Calculated properties

| crystal | symmetry | system | functional | remark | highest Γ-point phonon frequency [cm⁻¹] | experiment |
|---|---|---|---|---|---|---|
| NiSnO3 (nickel tin oxide) | R3c | - | SevenNet-l3i5 (machine-learned potential) | without LO-TO splitting | 651 | - |
| hexagonal La2O3 | P-3m1 | - | PET-OMAD-S (machine-learned potential) | doubtful: it relaxed to a cell whose proportions differ from the given one's by over 8%; without LO-TO splitting | 355 | highest zone-centre phonon 408 cm⁻¹ (single crystal, Raman spectroscopy) |
| CuAu-I InAlAs2 | - | under uniaxial strain of +1.6% in the [110] direction, other dimensions fixed | PET-OMAD-S (machine-learned potential) | without LO-TO splitting | 333 | - |
| 2H-WSe2 | P63/mmc | +2% biaxial strain in the (0001) plane, other dimensions held | PBE+D3(BJ) | without LO-TO splitting | 301 | unstrained WSe2 (P63/mmc): highest zone-centre phonon 310 cm⁻¹ (resonant Raman scattering) |
| WSnS4 (tungsten tin sulfide) | Pmma | - | PBE+D3(BJ) | without LO-TO splitting | 386 | - |
| CaPbSb4O12 | P-31m | - | MACE-MPA-0 (machine-learned potential) | without LO-TO splitting | 643 | - |
| ThGa2 intermetallic | I41/amd | -0.8% biaxial strain parallel to (001) | r2SCAN | without LO-TO splitting | 264 | - |
| TaNbMoP3 (tantalum niobium molybdenum phosphide) | P-6 | - | PET-OMAD-S (machine-learned potential) | without LO-TO splitting | 381 | - |
| NiCu2AuSn2 intermetallic | I4mm | - | PET-OMat-S (machine-learned potential) | without LO-TO splitting | 218 | - |
| MoSi2-type Hf2Cu | I4/mmm | +1.6% biaxial strain in the (001) plane | vdW-DF-C09 | without LO-TO splitting | 165 | - |
| δ′-NbN | - | - | r2SCAN | without LO-TO splitting | 665 | - |
| Mg2Si | Fm-3m | - | PW91 | without LO-TO splitting | 279 | highest zone-centre phonon 266.9 cm⁻¹ (300 K, infrared-active TO mode) |
| Zr4GeAlC2 | P-6m2 | - | SevenNet-0 (machine-learned potential) | without LO-TO splitting | 487 | - |
| YTaO4 (yttrium tantalum oxide) | P-4m2 | - | MACE-MPA-0 (machine-learned potential) | without LO-TO splitting | 655 | YTaO4 (C2/c): highest zone-centre phonon 825 cm⁻¹ (powder, Raman at room temperature) |
| In3AlSbAs3 | P3m1 | - | PET-MAD-S 1.6 (machine-learned potential) | without LO-TO splitting | 324 | - |
| rock-salt NaBr | Fm-3m | +2.4% biaxial strain parallel to (001) | PBE+D3(BJ) | without LO-TO splitting | 159 | NaBr (Fm-3m): highest zone-centre phonon 135 cm⁻¹ (film, far-infrared transmission) |
| anatase (TiO2) | - | +1% biaxial strain parallel to (001) | LDA | without LO-TO splitting | 618 | unstrained TiO2 (anatase, I41/amd): highest zone-centre phonon 639 cm⁻¹ (powder, Raman) |
| GeSi3C4 | Pmm2 | - | PET-MAD-S 1.6 (machine-learned potential) | without LO-TO splitting | 842 | - |
| BaSrRu2O6 (barium strontium ruthenium oxide) | Fm-3m | - | SevenNet-0 (machine-learned potential) | without LO-TO splitting | 572 | - |
| ZrNbN2 (zirconium niobium nitride) | P4/mmm | under uniaxial strain of -1% in the [110] direction | PBE | without LO-TO splitting | 534 | - |
| Cs2AgBiCl6 | Fm-3m | on the lattice of Cs2AgInCl6 | PBE | without LO-TO splitting | 289 | unstrained Cs2AgBiCl6 (Fm-3m): highest zone-centre phonon 280 cm⁻¹ (single crystal, Raman spectroscopy at 532 nm) |
| CdZnS2 (cadmium zinc sulfide) | P3m1 | (0001) plane strained biaxially by +1%, remaining dimensions unchanged | PBEsol | without LO-TO splitting | 327 | - |
| HfTaC2 | Cm | - | PET-OMAD-S (machine-learned potential) | without LO-TO splitting | 662 | - |
| Mg3Zn3As4 (magnesium zinc arsenide) | P-42m | - | PET-OMat-S (machine-learned potential) | without LO-TO splitting | 317 | - |